Calculated properties

r2SCAN+rVV10 with HSE06 band edges predicts that Fm-3m Pt(111) on P4/nmm BaHI(001) (remark: this method failed a lab check: a barrier's change between two metals on one substrate) has a Schottky barrier Φn of 2.10 eV and a Schottky barrier Φp of 1.39 eV. r2SCAN+rVV10 gives Fm-3m zirconium carbide (100) on a Fm-3m copper (111) substrate, fit 2 a work of separation (WoS) of 2.36 J m-2, a minimum interfacial distance of 2.06 Å and a work function difference (film minus the substrate) of -0.889 eV. r2SCAN gives SrLa4AcGa5HfO18 (P3) an in-plane strain for the best match to the GaN(0001) substrate without symmetry breaking of 1.3 %, a MCIA on GaN(0001) (mismatch ≤ 2%) of 26 Å², an ε_misfit for the best simple lattice match to GaN(0001) without symmetry breaking of 1.3 % and a misfit strain for the best simple lattice match to GaN(0001) of 1.3 %. r2SCAN gives alpha-PbO2-type SnO2 (Pbcn) a volume per atom of 11.9 Å^3/atom. Experiment gives SnO2 (P42/mnm) a volume of 11.92 Å³/atom (diffraction). r2SCAN+rVV10 gives P42/mnm tin dioxide (110) on a 4H silicon carbide (10-10) substrate a work of separation (WoS) of 2.11 J m-2, a minimum interfacial distance of 1.49 Å and an interface dipole barrier of 0.856 eV. r2SCAN gives Ti4Al2O (P-3m1) a shear modulus of elasticity of 87 GPa and a Young modulus of 215 GPa. r2SCAN+rVV10 with HSE06 band edges gives C2/m zinc metavanadate (10-1)/I41/amd scandium vanadate (101) a barrier height for holes going from the film to the substrate of -0.130 eV and a barrier height for electrons going from the substrate to the film of -0.685 eV. r2SCAN+rVV10 gives niobium (110) on a divanadium carbide (111) substrate an interfacial cleavage energy of 4.29 J m-2, a work of adhesion (capped at twice the metal surface energy) of 4.29 J m-2, a contact angle θ of 43.2 degrees and an interfacial separation of 1.49 Å.